Calculated properties

crystal	space group	system	method	remark	result	expt.
3R-NbS2	R3m	-	r²SCAN+D3(BJ)	-	mean atomic volume 19.4 Å3/atom	-
triclinic CaMgGeSiN<sub>4</sub>	P1	(2,2) superlattice	r2SCAN	-	harmonic mean of the directional hole effective masses 1.520 m_e	-
trigonal TiNbCoNiCu<sub>2</sub>	P-3m1	(2,2) superlattice	PBEsol	-	mean atomic volume 12.6 Å3/atom	-
CrFeIr2	Pmm2	-	MACE-MPA-0 (machine-learned potential)	-	ΔE<sub>f</sub> -0.14 eV/atom	-
tetragonal NdPt<sub>2</sub>Si<sub>2</sub>	I4/mmm	-	PBEsol+SOC	-	near-Fermi-level density of states (DOS, window half-width ≈ 0.4 eV) 1.675 states/eV per atom; maximum site-projected spin moment 2.959 μ_B; maximum absolute site-resolved orbital moment m<sub>orb</sub> 2.190 μ_B	-
K2Au4AsP	C2	3 + 3 superlattice	PBEsol	-	mean atomic volume 30.6 Å3/atom	-
orthorhombic ordered Hf<sub>0.5</sub>Ti<sub>0.5</sub>Ge<sub>2</sub>	Amm2	-	PBEsol	-	ΔE<sub>f</sub> -0.53 eV/atom	-
1T-PdTe<sub>2</sub>	-	-	HSE06+D3(BJ)	-	calculated bandgap 0.00 eV	band gap = 0 eV (a metal, no gap)
orthorhombic Pt<sub>2</sub>CuAl<sub>3</sub>	Cmmm	-	PBEsol	-	ΔE<sub>f</sub> -0.74 eV/atom	-
VWBC	Pmn21	1 + 1 superlattice	r²SCAN-L	-	calculated bandgap 0.00 eV	-
rhombohedral V<sub>4</sub>Cr	R-3m	-	PBEsol	-	mean atomic volume 12.5 Å3/atom	-
monoclinic Hf<sub>2</sub>CuPd	P2<sub>1</sub>/m	(4,4) superlattice	PET-OMAD-S (machine-learned potential)	-	mean atomic volume 17.1 Å3/atom	-
trigonal ordered Cd<sub>0.5</sub>Hg<sub>0.5</sub>Se<sub>0.25</sub>Te<sub>0.75</sub>	P3m1	(4,4) superlattice	PBEsol	-	ΔE<sub>f</sub> -0.29 eV/atom	-
4H-SnSe2	P63mc	-	rev-vdW-DF2	-	mean atomic volume 26.3 Å3/atom	SnSe2 (P-3m1): volume = 25.74 Å³/atom (diffraction)
rhombohedral LaZrP<sub>2</sub>	R-3m	-	PET-OMat-S (machine-learned potential)	-	modulus of rigidity (Hill average) 56.29 GPa; Hill-averaged Young's modulus 141.5 GPa; elastic constant C<sub>11</sub> 162.7 GPa; elastic constant C<sub>12</sub> 51.16 GPa; elastic constant C<sub>13</sub> 72.02 GPa; elastic constant C<sub>33</sub> 157.4 GPa	-
trigonal TiNbIr<sub>2</sub>SiGe	P3m1	(1,1) superlattice	PBEsol	-	bulk modulus K 235 GPa	-
tetragonal BaPbTi<sub>2</sub>O<sub>6</sub>	P4mm	(2,2) superlattice	PBEsol	-	photon energy at which the absorption coefficient reaches 10 μm⁻¹ 3.030 eV; 589 nm reflectivity 23.71 %; n(589 nm) 2.898; extinction coefficient κ (λ = 589 nm) 0.009; n(193 nm) 2.205; extinction coefficient κ (λ = 193 nm) 1.649	-
orthorhombic Ni<sub>2</sub>BC	Amm2	(1,1) superlattice	PBEsol	-	near-Fermi-level density of states (DOS, window half-width ≈ 0.4 eV) 0.495 states/eV per atom; modulus of rigidity (Hill average) 49.02 GPa; Hill-averaged Young's modulus 138.7 GPa; highest zone-center phonon frequency of the computed cell 992.9 cm-1; Poisson's ratio (Voigt–Reuss–Hill average) 0.414; longitudinal acoustic velocity (polycrystalline average) 6.729 km s⁻¹	-
tetragonal LaScAl<sub>2</sub>O<sub>6</sub>	P4/mmm	(1,1) superlattice	LDA	-	harmonic mean of the directional hole effective masses 0.838 m_e	-
orthorhombic HfTi<sub>2</sub>AlN	Cmcm	-	r2SCAN	-	mean atomic volume 14.7 Å3/atom	-
rhombohedral Sc<sub>4</sub>IrNi<sub>2</sub>Zn	R-3m	-	TM	-	near-Fermi-level density of states (DOS, window half-width ≈ 0.4 eV) 0.641 states/eV per atom	-
rhombohedral ordered Mg<sub>0.5</sub>Cd<sub>0.5</sub>Sc<sub>2</sub>O	R-3m	(1,1) superlattice	PBEsol	-	near-Fermi-level density of states (DOS, window half-width ≈ 0.4 eV) 0.606 states/eV per atom; modulus of rigidity (Hill average) 49.17 GPa; Hill-averaged Young's modulus 124.9 GPa; elastic constant C<sub>11</sub> 188.4 GPa; elastic constant C<sub>12</sub> 43.02 GPa; elastic constant C<sub>13</sub> 45.83 GPa	-
CrFeIr6	P4/mmm	1 + 1 superlattice	optPBE-vdW	doubtful	magnetocrystalline anisotropy energy (positive for an easy axis) -0.203 meV per atom; magnetocrystalline anisotropy constant K (K > 0 for an easy axis) -2.309 MJ/m³	-
tetragonal ordered SrCuAl<sub>0.5</sub>Ga<sub>0.5</sub>N	P4mm	(1,1) superlattice	PET-MAD-S 1.6 (machine-learned potential)	-	mean atomic volume 17.2 Å3/atom	-
zinc-blende Si<sub>0.5</sub>Sn<sub>0.5</sub>	-	-	MACE-MPA-0 (machine-learned potential)	-	bulk modulus K 70 GPa	-
tetragonal Hf<sub>2</sub>CrZn	P4/mmm	-	HSE06	-	ΔE<sub>f</sub> 0.18 eV/atom	-
Al2Se3	Imm2	-	PET-MAD-S 1.6 (machine-learned potential)	-	ΔE<sub>f</sub> -1.01 eV/atom	Al2Se3 (phase not stated): formation enthalpy = -542.7 kJ/mol, or -1.125 eV/atom (298 K)
orthorhombic ordered TiPdSi<sub>0.5</sub>Ge<sub>0.5</sub>	Pmn2<sub>1</sub>	-	r2SCAN	-	ΔE<sub>f</sub> -0.81 eV/atom	-
Ag2AuSn	P3m1	-	PBEsol	-	ΔE<sub>f</sub> 0.06 eV/atom	-
Cr3Si-type Mo<sub>3</sub>Si	-	-	PET-MAD-S 1.6 (machine-learned potential)	-	ΔE<sub>f</sub> -0.32 eV/atom	formation enthalpy = -116.4 kJ/mol (cubic)
tetragonal Ti<sub>2</sub>Rh	I4/mmm	-	v2-sregTM	-	near-Fermi-level density of states (DOS, window half-width ≈ 0.4 eV) 0.619 states/eV per atom	-
tetragonal Zr<sub>4</sub>CoRh	P4/mmm	(1,1) superlattice	PBEsol	-	mean atomic volume 18.2 Å3/atom	-